According to PET-OMAD-S (machine-learned potential), TiSi2TaC4 (space group P3m1) (-1.6% biaxial strain in the (11-20) plane) has a V/N of 11.7 Å³/atom.
At the PET-OMat-S (machine-learned potential) level, Ba2PCl (space group R-3m) (-0.8% uniaxial strain along [11-20]) shows a V/N of 36.3 Å³/atom. In experiments on unstrained Ba2PCl (R-3m), the volume is 35.15 Å³/atom (diffraction).
According to MACE-MPA-0 (machine-learned potential), BaFe2TiO6 (space group R3) has a V/N of 12.4 Å³/atom.
At the PBE+U level, Tl4CuCrF8 (space group P4/mmm) shows a V/N of 18.3 Å³/atom.
According to PET-OMat-S (machine-learned potential), MgMo4Al (space group C2/m) (+2.4% biaxial strain in the (001) plane) has a V/N of 16.7 Å³/atom.
At the PBEsol level, Na2LiTlF6 (space group Fm-3m) shows a V/N of 13.8 Å³/atom.
At the PBE level, Sr2YSbO6 (space group Fm-3m) shows a V/N of 14.7 Å³/atom.
At the LDA level, MoCo2Al (space group Fm-3m) shows a V/N of 11.9 Å³/atom.
According to PBEsol, rutile VO2 (+2.4% biaxial strain in the (110) plane) has a V/N of 10.0 Å³/atom. Experiment gives unstrained VO2 (P42/mnm) a volume of 9.77 Å³/atom (diffraction).
At the PBEsol level, Hf2Nb3N5 (space group R-3m) shows a V/N of 10.8 Å³/atom.
According to r2SCAN, Th2Sb2TeSe (space group P2_1/m) (at 3 GPa) has a V/N of 27.6 Å³/atom.
According to LDA, SiSn (space group P3m1) has a V/N of 25.8 Å³/atom.